DFT results

LDA run on V2AlC MAX phase finished: elastic modulus C33 = 354 GPa, elastic modulus C44 = 166 GPa, elastic modulus C66 = 147 GPa
revTPSS run on TbPO4 [I41/amd, no. 141] finished: elastic modulus C33 = 360 GPa, elastic modulus C44 = 70.1 GPa, elastic modulus C66 = 14.8 GPa
LAK run on monticellite (CaMgSiO4) [Pnma, no. 62] finished: elastic modulus C33 = 238 GPa, elastic modulus C44 = 64.2 GPa, elastic modulus C66 = 54.2 GPa
PBEsol run on rutile-type NiF2 finished: elastic modulus C33 = 215 GPa, elastic modulus C44 = 41.2 GPa, elastic modulus C66 = 98.2 GPa [measured: C33 220.8 GPa (300 K, ultrasonic pulse superposition), C44 46.5 GPa (300 K, ultrasonic pulse superposition), C66 99.4 GPa (300 K, ultrasonic pulse superposition)]